* Pt2NiGe2 (Amm2): DFT-PBE volume 15.6 Å³/atom
* tellurium-I, [1-100] axis strained uniaxially by +1.5%: r2SCAN+D3(BJ) volume 34.1 Å³/atom [observed: unstrained Te (P3121): volume = 34.00 Å³/atom (diffraction)]
* Zr3Hf4C3N4 (I4mm): DFT-PBE volume 12.3 Å³/atom
* LaCaNaI6 (P312): PET-MAD-S 1.6 (machine-learned potential) volume 42.1 Å³/atom